Calculations on the point defect Ni_Cu in Mg₂IrCuO₆ (R3) (1 in 4) with DFT-r2SCAN yield a spin polarisation near the Fermi level of 19.82 %, a net spin moment of the cell of 0.589 μB and a largest spin moment on one atom of 1.316 μB.
With r2SCAN+rVV10, we obtain for the point defect Ru_Ni in perovskite LaNiO₃ (R3̄c) (12.5% Ru) a spin polarisation near the Fermi level of 35.50 %, a net spin moment of the cell of 12 μB and a largest spin moment on one atom of 1.763 μB.
When Cu3Nb2O8 (P-1) is measured, the ordered moment is 0.69 μB (triclinic, polar helicoidal magnetic phase, powder, for Cu, 1.6 K). Calculations on Cu3Nb2O8 (P-1) with DFT-PBEsol (remark: not the ground state) yield a spin polarisation near the Fermi level of -8.30 % and a largest spin moment on one atom of 0.541 μB.
With r2SCAN+rVV10, we obtain for the point defect Sb_Te (3-fold site) in LaMnOTe₂ (C2/m) (1 in 12) (remark: not the ground state; doubtful: the average over energy may be far from the value at the Fermi level itself, and can even change the other way) a spin polarisation near the Fermi level of 66.28 %.
With DFT-PBEsol, we obtain for V substituting for Ta in TaPdCu4 (F-43m) (1 in 4) a spin polarisation near the Fermi level of 10.87 %, a net spin moment of the cell of 1.938 μB and a largest spin moment on one atom of 1.706 μB.
With DFT (LDA), we obtain for Ir₆CoGa₅(0 0 1) surface (Immm) (6.4 Å film) a spin polarisation near the Fermi level of -30.21 %.
With N12, we obtain for the point defect Lu_U in URuSi (Pnma) (1 in 8) a spin polarisation near the Fermi level of 24.02 %, a net spin moment of the cell of 8.124 μB and a largest spin moment on one atom of 1.568 μB.
Calculations on Co substituting for Ni (site 3 of 3) in LaY2Ni9 (C2/m) (1 in 27) with DFT-r2SCAN yield a spin polarisation near the Fermi level of -31.79 % and a largest spin moment on one atom of 1.653 μB.
With TPSS, we obtain for the neutral point defect Ti_Mg (site 2 of 2) in Mg₇TiH₁₆ (Fm3̄m) (24-atom cell) (remark: doubtful) a spin polarisation near the Fermi level of -9.87 %.
With DFT-r2SCAN, we obtain for Fe₂Pd₆Cu(1 0 0) surface (Fmmm) (5.8 Å film) (remark: doubtful) a spin polarisation near the Fermi level of -39.88 %.
With DFT-PBEsol, we obtain for Fe₅Co₃Pt₂(1 1 0) surface (P4/mmm) (7.7 Å film) (remark: doubtful) a spin polarisation near the Fermi level of -47.35 %.
Calculations on the point defect Ag_Pd in DyPdBi (F4̄3m) (1 in 8) with DFT-PBEsol yield a spin polarisation near the Fermi level of -90.56 %.
With rev-vdW-DF2, we obtain for an atomically thin sheet of VSnSSe₃ (Pm) (2 layers) (remark: doubtful) a spin polarisation near the Fermi level of 60.64 %.
With DFT-r2SCAN, we obtain for the neutral point defect Hfᵢ in Ba₃Hf₂VO₉ (P3̄m1) (30-atom cell) a spin polarisation near the Fermi level of 61.63 %, a net spin moment of the cell of 4.013 μB and a largest spin moment on one atom of 1.671 μB.
With rVV10, we obtain for a sheet of MnFeS2 (P-4m2) (4 layers) (remark: doubtful) a spin polarisation near the Fermi level of 51.16 % and a largest spin moment on one atom of 2.892 μB.
Calculations on the point defect Si_As (next to 1 As, 2 Co and 1 Fe) in FeCoAs₄ (P2/m) (1 in 16) with DFT-r2SCAN (remark: doubtful) yield a spin polarisation near the Fermi level of 21.46 %, a net spin moment of the cell of 3 μB and a largest spin moment on one atom of 0.879 μB.
Calculations on an atomically thin sheet of lithium hexachloroiridate(IV) (R3̄) (2 layers) with vdW-DF (remark: doubtful: the smearing may have much effect on the result) yield a spin polarisation near the Fermi level of -36.66 % and a largest spin moment on one atom of 0.383 μB.
With DFT-r2SCAN, we obtain for the neutral point defect Pd_Mn in L12 MnPd₃ (32-atom cell) (remark: doubtful) a spin polarisation near the Fermi level of -28.72 % and a net spin moment of the cell of 37.32 μB.
Calculations on P substituting for S (site 4 of 4) in Ta2WVS8 (P-6m2) (1 in 24) with r2SCAN-L (remark: doubtful) yield a spin polarisation near the Fermi level of -12.81 % and a net spin moment of the cell of 5.653 μB.
Calculations on Ti₅Co₃Al₂(1 1 0) surface (P4/mmm) (8.1 Å film) with DFT-PBEsol yield a spin polarisation near the Fermi level of 0.61 % and a largest spin moment on one atom of 0.059 μB.
Calculations on Co₂Cu₂Ag₃Al (P4mm) with BEEF-vdW (remark: doubtful) yield a spin polarisation near the Fermi level of -35.10 %.
Calculations on the point defect Sr_Na in NaCrF₆ (Fm3̄m) (1 in 4) with DFT (LDA) yield a spin polarisation near the Fermi level of 99.50 %, a net spin moment of the cell of 5 μB and a largest spin moment on one atom of 1.040 μB.
With HISS, we obtain for EuHg(1 1 0) surface (Pm3̄m) (10.7 Å film) a spin polarisation near the Fermi level of -9.13 % and a largest spin moment on one atom of 7.069 μB.
Calculations on the (110) surface of TiAg2Al (P4/mmm) (6.3 Å film) with DFT-r2SCAN yield a spin polarisation near the Fermi level of 22.76 % and a largest spin moment on one atom of 1.433 μB.
With DFT-r2SCAN, we obtain for the neutral point defect V_Tm in TmNi₄In (F4̄3m) (24-atom cell) a spin polarisation near the Fermi level of -38.52 % and a largest spin moment on one atom of 1.703 μB.
With DFT-HSE06, we obtain for CoAl₅(101̄0) surface (P3̄m1) (4.9 Å film) (remark: doubtful) a spin polarisation near the Fermi level of -2.56 %.
Calculations on the (110) surface of MnPd4Al5 (P4/mmm) (8.5 Å film) with DFT-HSE06 (remark: doubtful) yield a spin polarisation near the Fermi level of 0.83 %.
Calculations on Ba₂Sr₂TiCoO₈ (Amm2) with DFT-PBEsol yield a spin polarisation near the Fermi level of -66.66 %, a largest spin moment on one atom of 0.670 μB and an energy of mixing from Sr4TiCoO8 and Ba4TiCoO8 in the Cmmm structure of 14.30 meV/atom.
Calculations on the (110) surface of MgSc2Co (P4/mmm) (6.6 Å film) with DFT-HSE06 yield a spin polarisation near the Fermi level of -35.84 % and a largest spin moment on one atom of 1.551 μB.
With DFT-r2SCAN, we obtain for TaVPd6 (P4/mmm) (remark: doubtful: the average over energy may be far from the value at the Fermi level itself, and can even change the other way) a spin polarisation near the Fermi level of 83.84 %.
With DFT-r2SCAN, we obtain for the point defect P_C (next to 3 V and 3 Zr) in Zr₃VIn₂C₂ (P3m1) (1 in 8) a spin polarisation near the Fermi level of 0.05 % and a largest spin moment on one atom of 1.434 μB.
With DFT-r2SCAN, we obtain for the neutral point defect V_Co in TiIrCoAl (P4mm) (32-atom cell) a spin polarisation near the Fermi level of 59.37 % and a largest spin moment on one atom of 1.286 μB.